First-principles data

EAM (force field) run on Ag₂Pt₃ in #164 finished: volume per atom = 15 Å3/atom
r2SCAN+D3(BJ) run on Al₄CuRh in #156 finished: volume per atom = 14 Å3/atom
r2SCAN+SOC run on Ta2TiVSi4 in Pmm2 finished: volume per atom = 15 Å3/atom
optPBE-vdW run on Zn₂Cd₄Se₃STe₂ in #5 finished: volume per atom = 29 Å3/atom
PET-MAD-S 1.6 (machine-learned potential) run on Ti2Au2InGa3 in Fmmm finished: volume per atom = 17 Å3/atom
r²SCAN run on Cu₂ZnMg₂O₅ in #44 finished: volume per atom = 12 Å3/atom
HSE06+D3(BJ) run on PtTiSe₃Te in #156 finished: volume per atom = 21 Å3/atom
rVV10 run on ordered Si₀.₅Ge₀.₅Cl₂ in #31 finished: volume per atom = 28 Å3/atom
r²SCAN run on K₂GeSnBi₂ in #156 finished: volume per atom = 36 Å3/atom
AM05 run on Zn₂Ni₃Mo in #123 finished: volume per atom = 12 Å3/atom
PET-OMat-S (machine-learned potential) run on Ti₅HfC₆ in #164 finished: volume per atom = 11 Å3/atom
PBEsol run on Pd₄Si in #65 finished: volume per atom = 15 Å3/atom
WC run on TlLi₂AsI₆ in #148, +2% uniaxial strain along [0001] finished: volume per atom = 37 Å3/atom
LDA run on WRh4 in I4/mmm finished: volume per atom = 14 Å3/atom
vdW-DF3-opt1 run on Ba2Cd3AuGe4 in C222 finished: volume per atom = 24 Å3/atom
r²SCAN run on Hg₂Zn₃BeS₅Se in #8 finished: volume per atom = 21 Å3/atom
PET-OMat-S (machine-learned potential) run on B3 beryllium selenide, -1.5% biaxial strain in the (001) plane finished: volume per atom = 17 Å3/atom
MACE-MPA-0+D3(BJ) (machine-learned potential) run on Rb2ThAu2S4 in C2/m finished: volume per atom = 26 Å3/atom
PBEsol run on MgSnTe2 in P3m1 finished: volume per atom = 33 Å3/atom
LDA run on orthorhombic copper germanium selenide finished: volume per atom = 21 Å3/atom [experiment: Cu2GeSe3 (Cc): volume 21.48 Å³/atom (293 K, diffraction)]
EAM (force field) run on Al₂Ti in #10 finished: volume per atom = 17 Å3/atom [experiment: Al2Ti (Cmmm): volume 16.09 Å³/atom (diffraction)]
HISS+SOC run on NiAuIn in Imma finished: volume per atom = 18 Å3/atom
PBEsol run on MoTa₂ZrSi₂ in #8 finished: volume per atom = 16 Å3/atom
HSE06 run on CsPbCl3 in Cmcm finished: volume per atom = 35 Å3/atom [experiment: CsPbCl3 (Pm-3m): volume 35.22 Å³/atom (diffraction)]